Computed values

- Cd2SiO4 in I-42d: PBEsol formation energy -1.86 eV/atom
- In2Al4AsSb5 in P3m1: r2SCAN density 4.690 g/cm³, mean distance to the nearest neighbour 2.649 Å, lattice constant a 4.398 Å, lattice constant c 21.59 Å, mean distance from the In site to its 4 nearest neighbours 2.778 Å
- ZrGeO4 in I41/amd, +0.5% biaxial strain in the (001) plane: PBEsol (remark: without LO-TO splitting) highest zone-center phonon frequency 874 cm-1; vs measured: unstrained ZrGeO4 (I41/a): highest zone-centre phonon 802 cm⁻¹ (powder, Raman spectroscopy)
- LaCu2BiO2S2 in P4mm, on the lattice of LaCu2BiO2Se2: HSE06 lowest optical phonon at the zone centre (negative if imaginary) -25.08 cm⁻¹
- AgCu2PSe4 in I-42m: PBEsol bulk modulus 70 GPa
- BiAlPAs in P-4m2: r2SCAN density of states within about 0.2 eV of the Fermi level 0.148 states/eV per atom
- HfZrCl4 in Pm: rev-vdW-DF2 highest zone-centre vibration of the computed cell 335.0 cm⁻¹
- Ti3TaAl4 in C2/m: HISS calculated band gap 0.00 eV
- ZrTaAlC in P-6m2: MACE-MPA-0 (machine-learned potential) bulk modulus 149 GPa
- Ga2Al2AsSb3 in P3m1, -1% biaxial strain in the (11-20) plane: LDA calculated band gap 0.00 eV
- B3P2Sb in P3m1: MGGAC calculated band gap 0.65 eV
- r-BN in R3m, at 2 GPa: HSE06 calculated smallest direct gap 6.142 eV; vs measured: BN (hexagonal (layered), P63/mmc): smallest direct gap 6.42 eV (film, 300 K, photocurrent excitation spectroscopy)
- Ca2CN2Cl2 in C2/m: PET-OMAD-S (machine-learned potential) lowest optical phonon at the zone centre (negative if imaginary) 121.8 cm⁻¹, mean lattice thermal conductivity at 300 K 4.153 W/(m K), mean lattice thermal conductivity at 300 K with a single isotope of each element 4.215 W/(m K)
- Ir2PdSi2 in P4/mbm, on the lattice of Co2PdSi2: GAM calculated band gap 0.00 eV
- CsRbH2Br4 in I422: r2SCAN0+SOC volume 32.8 Å³/atom
- Na2MgZrTe4 in P2/m: r2SCAN volume 29.1 Å³/atom
- Na2Ga2Se3Te in C2, on the lattice of Ag2Ga2Se3Te: LAK calculated band gap 2.82 eV
- YCo2GeAs in Fmm2: PET-OMat-S (machine-learned potential) highest zone-centre vibration of the computed cell 291.8 cm⁻¹
- Y2Si3Al3 in Pmmm, on the lattice of Y2Ga3Al3: r2SCAN calculated band gap 0.00 eV
- CuO in P42/mmc, -1.6% uniaxial strain along [100]: PBEsol volume 10.6 Å³/atom; vs measured: unstrained CuO (C2/c): volume 10.13 Å³/atom (diffraction)
- L12 LaPb3 in Pm-3m: rSCAN calculated band gap 0.00 eV; vs measured: band gap 0 eV (a metal, no gap)
- Ir3ZnGa2 in P4/mmm: N12 volume 13.7 Å³/atom
- TiZr2S2Se4 in C2/m, +2.25% biaxial strain in the (010) plane: LDA density of states within about 0.2 eV of the Fermi level 0.125 states/eV per atom
- Ag2SnF6 in P-31m, on the lattice of Na2SnF6: r2SCAN (remark: without LO-TO splitting) highest zone-center phonon frequency 632 cm-1
- Sc4Nb3VSi4 in I-42m: MACE-MPA-0 (machine-learned potential) highest zone-centre vibration of the computed cell 306.0 cm⁻¹
- MoPt in Pmma, -0.8% biaxial strain in the (010) plane: r2SCAN longest distance from Pt to its first shell of neighbours 2.820 Å, strain normal to the (010) plane 0.501 %
- ScIrGa2 in Cmcm, +1.5% uniaxial strain along [010]: PBEsol lowest optical phonon at the zone centre (negative if imaginary) 60.49 cm⁻¹
- NiCu3 in Pmmm: r2SCAN bulk modulus 179 GPa
- KCsAl2Si2 in P4mm: rSCAN density of states within about 0.2 eV of the Fermi level 0.104 states/eV per atom
- W3Te4 in P63/m: PBEsol (remark: without LO-TO splitting) highest zone-center phonon frequency 205 cm-1
- KTlH2Br4 in I422: B3LYP lowest optical phonon at the zone centre (negative if imaginary) 14.44 cm⁻¹
- Sr2IrCoSi2 in P-4m2: PBEsol bulk modulus 40 GPa